First-principles data

| formula | symmetry | case | theory | remark | mean atomic volume [A^3/atom] | lab value |
|---|---|---|---|---|---|---|
| CaCO3 | Pnma | +1.6% biaxial strain in the (001) plane | r2SCAN meta-GGA | - | 12.6 | unstrained CaCO3 (Pnma): volume 11.35 Å³/atom (diffraction) |
| CsSnClI2 | Pmmm | - | GGA-PBE | - | 43.9 | - |
| Mo7W | Im-3m | - | SCAN | - | 15.6 | - |
| MnPdTe2 | P-3m1 | -1% uniaxial strain along [0001] | GGA-PBEsol | - | 21.0 | - |
| α-ThSi2-type LaSi2 | I41/amd | - | vdW-DF-cx | - | 21.5 | - |
| V3O4 | Fd-3m | - | GGA-PBE | not the ground state | 10.7 | - |
| MnFeCoPd | Amm2 | +1.5% biaxial strain in the (001) plane | GGA-PBE | - | 13.5 | - |
| HfSn3O8 | I-42m | - | GGA-PBEsol | - | 11.3 | - |
| MgCd2ZnSe4 | Pm | - | r2SCAN meta-GGA | - | 26.6 | - |
| BaFCl | F-43m | at 4 GPa | PET-MAD-S 1.6 (machine-learned potential) | - | 24.9 | BaFCl (P4/nmm) at ambient pressure: volume 23.56 Å³/atom (diffraction) |
| Sn2As2O7 | P21/c | - | GGA-PBEsol | - | 16.7 | - |
| Pb4GeSn3 | P2 | -2% uniaxial strain along [001] | DFT-LDA | - | 33.3 | - |
| Li3NbS4 | P-43m | - | PET-OMat-S (machine-learned potential) | - | 28.2 | - |
| CoPO4 | P3121 | - | GGA-PBE | - | 14.5 | - |
| FeSb | P63/mmc | - | DFT-LDA | - | 16.3 | - |
| MgZnO2 | P3m1 | -1% uniaxial strain along [0001] | GGA-PBEsol | - | 11.8 | - |
| Cs2VP2 | Ibam | - | GGA-PBE | - | 34.8 | - |
| W2MoSi6 | C222 | +1.5% biaxial strain in the (100) plane | PET-OMAD-S (machine-learned potential) | - | 13.6 | - |
| Ge4C | C2/m | - | GGA-PBE | - | 18.7 | - |
| K2MoCl6 | Fm-3m | - | GGA-PBE | - | 26.6 | volume 26.55 Å³/atom (diffraction) |
| W2CrO9 | Cmmm | - | PET-OMAD-S (machine-learned potential) | - | 14.3 | - |
| Cd6S5Se | Cm | +1% biaxial strain in the (001) plane | Stillinger-Weber (force field) | - | 25.6 | - |
| CoNi3Si4 | R3 | - | r2SCAN+rVV10 | - | 10.8 | - |
| CdSc2S4 | I-4 | - | PET-MAD-S 1.6 (machine-learned potential) | - | 26.8 | - |
| SrHfO3 | R3m | at 20 GPa | GGA-PBEsol | - | 12.6 | - |
| Ag3CuCl2Br2 | R-3m | at 4 GPa | GGA-PBE | - | 20.4 | - |
| Sc3AlN4 | P4/mmm | - | PET-OMat-S (machine-learned potential) | - | 10.9 | - |
| TaGeSi | Pmc21 | - | GGA-PBEsol | - | 15.8 | - |
| YSc5N6 | Pmmm | +0.8% biaxial strain in the (001) plane | GGA-PBEsol | - | 11.9 | - |
| Fe2CoNi | P4/mmm | -0.5% uniaxial strain along [001] | GGA-PBEsol | - | 11.0 | - |
| MgCNi3 | Pm-3m | at 3 GPa | GGA-PBE | - | 11.0 | - |
| FeSi-type OsSi | P213 | - | GGA-PBEsol | - | 13.4 | volume 13.22 Å³/atom (diffraction) |